Computed values

Crystal	Space group	Case	Theory	Remark	Result	expt.
Cu2O6SeSi	P-1	-	HSE06+D3	-	net magnetization 0.00 μB per atom	-
Pd5Te4	P4/mmm	-	r2SCAN+rVV10	-	density 8.00 g/cm3; energy relative to competing phases 315 meV/atom; cohesive energy (E_coh) 3.65 eV per atom; electronic DOS g(EF) 0.66 per eV per atom	-
AgScSe5Zn3	Pm	-	r2SCAN+rVV10	-	volume per atom 23.0 Å³ per atom	-
Au2SiTe5W	P-1	-	r2SCAN+rVV10	-	volume per atom 27.4 Å³ per atom	-
GeO4V	Cmmm	-	HSE06, on the structure from r2SCAN+U	-	ε∞ 5.46	-
AgCsMoS4	P4/n	-	r2SCAN+rVV10	-	modulus of rigidity 10 GPa; E 27 GPa	-
YCuAu2	Pmmn	(201) surface	r2SCAN+rVV10	-	surface energy per unit area 1.26 J/m^2	-
ThFe2B2	Cmmm	-	r²SCAN	-	density 9.18 g/cm3; energy relative to competing phases 150 meV/atom; cohesive energy (E_coh) 5.72 eV per atom; electronic DOS g(EF) 0.54 per eV per atom	-
Ca3O7V2	Cmc21	double counting: following, bands: r2scan, kelvin: 600	r2SCAN+DMFT at 600 K, paramagnetic	-	paramagnetic bandgap Eg calculated with DMFT 0.0 eV; maximum persistent local moment μ_loc (one Cartesian component, paramagnetic DMFT) 0.69 Bohr magnetons; largest equal-time local moment ⟨m_z²⟩^(1/2) from dynamical mean-field theory (DMFT) 1.55 Bohr magnetons	-
Fe7Hf4Nb2	R-3m	double counting: fixed, bands: r2scan, kelvin: 600	r2SCAN+DMFT at 600 K with a fixed double counting, paramagnetic	-	DMFT gap in the paramagnetic phase 0.0 eV; maximum persistent local moment μ_loc (one Cartesian component, paramagnetic DMFT) 0.85 Bohr magnetons; largest equal-time local moment ⟨m_z²⟩^(1/2) from dynamical mean-field theory (DMFT) 1.98 Bohr magnetons	-
Be2SiC2	P63mc	-	r2SCANh	-	computed direct gap Eg^dir 4.91 eV; density 2.79 g/cm3; energy relative to competing phases 124 meV/atom	-
Bi3SbTe6	P21/m	-	r2SCAN+rVV10	-	modulus of rigidity 8 GPa; E 22 GPa	-
B2CoFeY	I-4m2	-	r²SCAN	-	modulus of rigidity 102 GPa; E 249 GPa	-
FeGeNi2	Fm-3m	-	r²SCAN	-	B0 192 GPa	-
LiN3Si2	Cc	-	r²SCAN	-	density 3.06 g/cm3; energy relative to competing phases 59 meV/atom; cohesive energy (E_coh) 5.48 eV per atom	-
BiGaO3	Pm	-	r²SCAN	-	ΔHf -1.67 eV per atom	-
ErHOSe	C2/m	-	r2SCAN+rVV10	-	volume per atom 15.6 Å³ per atom	-
SrMn2PtTe6	P1	-	r²SCAN	-	largest atomic magnetic moment 4.38 Bohr magnetons; μ0M 0.00 T; absolute value of the spin polarization at EF 0.00 %; energetic preference for ferromagnetism over the lowest-lying alternative ordering -95 meV per magnetic atom	-
Bi2S5Si	P21/c	-	r2SCAN+rVV10	-	net magnetization 0.00 μB per atom	-
AsMnNi	P63mc	-	r²SCAN	-	density 7.37 g/cm3; energy relative to competing phases 61 meV/atom; cohesive energy (E_coh) 3.94 eV per atom; electronic DOS g(EF) 0.35 per eV per atom	-
Mo2O7Si	P1	-	r2SCAN+rVV10	-	density 4.41 g/cm3; energy relative to competing phases 47 meV/atom; cohesive energy (E_coh) 6.04 eV per atom; electronic DOS g(EF) 0.19 per eV per atom	-
O2SnTi	P2/m	-	r2SCAN+U+rVV10	-	computed energy band gap 0.00 eV	-
Ni2Se3	Pmmn	-	r2SCAN+rVV10	-	density 5.70 g/cm3; cohesive energy (E_coh) 3.83 eV per atom	-
PV2	P-62m	-	r²SCAN	-	B0 221 GPa	-
Co2LiMn2Sb2	P-4m2	-	r²SCAN	-	ΔHf -0.18 eV per atom	-
AsKMn	P4/nmm	-	r2SCAN+rVV10	-	largest atomic magnetic moment 4.06 Bohr magnetons; μ0M 0.00 T; energetic preference for ferromagnetism over the lowest-lying alternative ordering -386 meV per magnetic atom	ordered moment 4.03 μB (powder, for Mn, 14 K, neutron diffraction)
Li2MnNb2O5	R3m	-	r2SCAN+U	-	modulus of rigidity 75 GPa; E 193 GPa	-
AuNbSn2	P31	-	the learned potential PET-MAD, at its own relaxed structure and not DFT's	-	mean atomic volume of the MLFF-optimized structure 21.19 Å³ per atom; ML-potential energy of formation for structures optimised with the same potential -0.150 eV per atom; MLIP energy above competing phases (MLIP-relaxed structures) -4 meV/atom	-
Nb12Mn3Ru	Pm-3m	double counting: fixed, bands: r2scan, kelvin: 600	r2SCAN+DMFT at 600 K with a fixed double counting	-	DMFT magnetic-ion character of the band-edge states (lesser of the two edge values, 0 if there is no gap or a broad band defines it) 0.00 %	-
Co3Pt2Rh	R32	-	r²SCAN	-	largest atomic magnetic moment 2.16 Bohr magnetons; μ0M 1.12 T; absolute value of the spin polarization at EF 56 %; energetic preference for ferromagnetism over the lowest-lying alternative ordering 147 meV per magnetic atom	-
C2CuF12Fe2GeO4	P-1	-	r2SCAN+rVV10	the magnetic order is undecided	largest atomic magnetic moment 3.97 Bohr magnetons; μ0M 0.04 T; energetic preference for ferromagnetism over the lowest-lying alternative ordering -114 meV per magnetic atom	-
NOP	C2	-	r²SCAN	-	ΔHf -1.06 eV per atom	NOP (alloy, I-42d): formation enthalpy -371.7 kJ/mol, or -1.284 eV/atom (298 K, high-temperature solution calorimetry in sodium molybdate melt)